DFT results

Li3CuS2 (P-4m2) by DFT-PBE → calculated bandgap 1.98 eV
trigonal K2GeF6 by r2SCAN0 → calculated bandgap 10.39 eV
BaSrO2 (P4/nmm) by GW (G0W0@r2SCAN) → calculated bandgap 3.98 eV
LaTi2PtAl5 (P4mm) by DFT-r2SCAN → calculated bandgap 0.00 eV
HfGeF8 (C2/c) by DFT-HSE06 → calculated bandgap 7.97 eV
KNaCdTe2 (Cccm) by DFT-HSE06 → calculated bandgap 2.20 eV
CePO4 (I41/a) by r2SCAN+U → calculated bandgap 1.85 eV
RbCuZrS3 (P21/m) by r2SCAN+rVV10 → calculated bandgap 0.60 eV; vs measured: RbCuZrS3 (Cmcm): band gap = 1.44 eV (diffuse reflectance)
HfOS (P213) by DFT-HSE06 → calculated bandgap 4.01 eV
Li5Fe2O7 (P-1) by r2SCAN+U → calculated bandgap 1.00 eV
Ni2Ga3Bi (R-3m) by DFT-r2SCAN → calculated bandgap 0.00 eV
triclinic SmBO3 by DFT-r2SCAN (remark: 4f levels left out) → calculated bandgap 5.80 eV
InSnCl3 (P63mc) by DFT-HSE06 → calculated bandgap 3.48 eV
CsCoCl4 (P21/c) by DFT-HSE06 → calculated bandgap 3.12 eV
Sr2Y2As3Cl (R-3m) by DFT-HSE06 → calculated bandgap 0.52 eV
K3SrTlSn3 (Cc) by DFT-HSE06 → calculated bandgap 0.61 eV